Formula	Space group	System	Functional	Result	experimental value
rhombohedral IrV3Hf2	R-3m	-	r2SCAN	D(EF) 0.40 per eV per atom	-
triclinic C5H6AgClN2O4	P-1	-	r2SCAN+rVV10 shifted to the HSE06 gap	refractive index at 589 nm in a direction 45° from the a axis 1.61; n(589 nm) at 42° from the b axis 1.79; refractive index at 589 nm in another direction 45° from the a axis 1.96	-
monoclinic AuIrLa2	P21/m	-	r2SCAN	Re(ε) at 633 nm 7.0; ε″(633 nm) 17	-
tetragonal germanium selenide	I4/m	-	r2SCAN+rVV10	cell volume per atom 25.4 Å^3/atom	GeSe (Pnma): volume 22.57 Å³/atom (diffraction)
monoclinic Y3LuO6	C2	-	r2SCAN	second-order elastic constant C11 248 GPa; second-order elastic constant C12 115 GPa; second-order elastic constant C13 95.2 GPa; second-order elastic constant C22 228 GPa; second-order elastic constant C23 115 GPa; second-order elastic constant C33 248 GPa	-
trigonal Pb2NaRbAs2	P3m1	-	r2SCAN+rVV10	energy spacing of the two uppermost valence bands 0.64 eV	-
tetragonal RuMoV2	P4/mmm	-	r2SCAN	mean Bader effective charge QB of V 0.91 e; mean Bader effective charge QB of Mo -0.45 e; mean Bader effective charge QB of Ru -1.36 e	-
monoclinic IrCoHf2Sb2	Pm	-	HSE06	calculated energy band gap 1.31 eV	-
monoclinic PtLa3Si3	C2/m	-	r2SCAN	net magnetic moment μ 0.00 μB per atom	-
tetragonal CoMnSrAs2	I-4m2	-	r2SCAN	shear modulus μ 26.8 GPa; E-modulus 69.3 GPa; transverse contraction ratio 0.29; density 5.72 g cm⁻³; B 54.6 GPa; universal anisotropy factor AU 0.57	-
double perovskite RuYbSr2O6	-	-	r2SCAN	spacing between the uppermost valence band and the next one of like spin 0.00 eV	-
hexagonal Bi2WY6	P-62m	-	r2SCAN+rVV10	modulus of the W atomic spin moment with SO coupling 0.44 Bohr magnetons; total spin mag. moment incl. SO coupling 0.70 μB per formula unit	-
monoclinic Y6SiSe5	C2/m	-	r2SCAN	main component Vzz of the EFG tensor at Si 0.08 ×10²¹ V/m²; EFG asymmetry parameter η at the Si site 0.06	-
monoclinic ZnLiBr3	P21/m	-	HSE06	calculated energy band gap 4.74 eV	-
monoclinic gadolinium pyrosilicate	C2/m	-	r2SCAN	main component Vzz of the EFG tensor at Gd 19.7 ×10²¹ V/m²; EFG asymmetry parameter η at the Gd site 0.58; magnitude of CQ(Gd) 605 MHz; highest Gd NQR frequency 319 MHz; main component Vzz of the EFG tensor at Si 2.12 ×10²¹ V/m²; EFG asymmetry parameter η at the Si site 0.30	-
tetragonal Ag2SrSe2	I4/mmm	-	r2SCAN	shear modulus μ 18.2 GPa; E-modulus 49.2 GPa; transverse contraction ratio 0.36; density 6.49 g cm⁻³; B 56.5 GPa; universal anisotropy factor AU 2.2	-
SrO2	P42/mnm	-	r2SCAN	effective mass of conduction electrons within the a–b plane 0.58 m_0; electron effective mass along c 28 m_0	-
Ta5Rh4Ir	P4/mmm	-	r2SCAN	reflectance at 450 nm 56 %; reflectance at 550 nm 56 %; reflectance at 633 nm 51 %; reflectance at 650 nm 50 %	-
tetragonal AuCs2Br5	I4mm	-	r2SCAN+rVV10 shifted to the HSE06 gap	long-wavelength index of refraction 2.32; optical dielectric constant 5.36; refractive index n (λ = 589 nm) 1.95; zero-frequency electronic birefringence Δn(0) 0.599; optical anisotropy Δn (589 nm) 0.082; direct absorption onset at α = 1 μm⁻¹ 1.76 eV	-
monoclinic Mg2K3SbO6	C2/m	-	r2SCAN	mean Bader effective charge QB of K 0.82 e; mean Bader effective charge QB of Mg 1.75 e; mean Bader effective charge QB of Sb 2.94 e; mean Bader effective charge QB of O -1.48 e	-
hexagonal SnSc4SbN2	P-6m2	119Sn Mössbauer spectrum	r2SCAN	Sn isomer shift relative to CaSnO3 or SnO2 2.13 mm/s; quadrupolar splitting for Sn 2.78 mm/s; main component Vzz of the EFG tensor at Sn -33.6 ×10²¹ V/m²; EFG asymmetry parameter η at the Sn site 0.00	-
Cd6TiO8	Fm-3m	-	r2SCAN	cadmium 4d occupation number per atom 9.9; centre of gravity of the occupied Cd 4d states with respect to the top of the valence band -6.94 eV; titanium 3d occupation number per atom 1.9; centre of gravity of the occupied Ti 3d states with respect to the top of the valence band -3.41 eV; oxygen 2p occupation number per atom 5.2; centre of gravity of the occupied O 2p states with respect to the top of the valence band -2.39 eV	-
hexagonal InTi4C2Se	P-6m2	-	r2SCAN	main component Vzz of the EFG tensor at Se 6.20 ×10²¹ V/m²; EFG asymmetry parameter η at the Se site 0.00	-
monoclinic ThAg2Cs2S4	C2/m	-	r2SCAN+rVV10	effective mass of electrons 0.75 m_0	-
rhombohedral ScBiSr2O6	R-3	-	HSE06	calculated energy band gap 3.78 eV	-
monoclinic BaKBP2O8	Cc	-	r2SCAN shifted to the HSE06 gap	refractive index at 589 nm for light polarized nearly perpendicular to the ab plane 1.58; refractive index at 589 nm in a direction 3° from the a axis 1.59; index of refraction along b at a wavelength of 589 nm 1.60	-
ScGaTeO6	P-31c	-	r2SCAN	magnitude of CQ(O) 6.17 MHz; highest O NQR frequency 1.64 MHz	-
orthorhombic FePrSi2	Cmcm	-	r2SCAN	main component Vzz of the EFG tensor at Fe -1.24 ×10²¹ V/m²; EFG asymmetry parameter η at the Fe site 0.26	-
Co3Pt2Ga8	Cmmm	-	r2SCAN	DOS(EF) (with SOC) 0.30 per eV per atom	-
clinopyroxene MnCaSi2O6	-	-	r2SCAN+U	mh* along a 3.2 m_0; hole effective mass along the b axis 3.8 m_0	-
Ba2LaCu2CoO7	Pmmm	-	r2SCAN+U	∂Eg/∂p -12.6 meV/GPa; calculated change in band gap per unit volumetric strain 1.47 eV; calculated change in the smallest direct energy gap per unit volumetric strain -1.84 eV; logarithmic volume derivative of the magnetic moment 0.10; B 116 GPa	-
rhombohedral Sr3SeF3	R-3	-	r2SCAN	cell volume per atom 23.1 Å^3/atom	-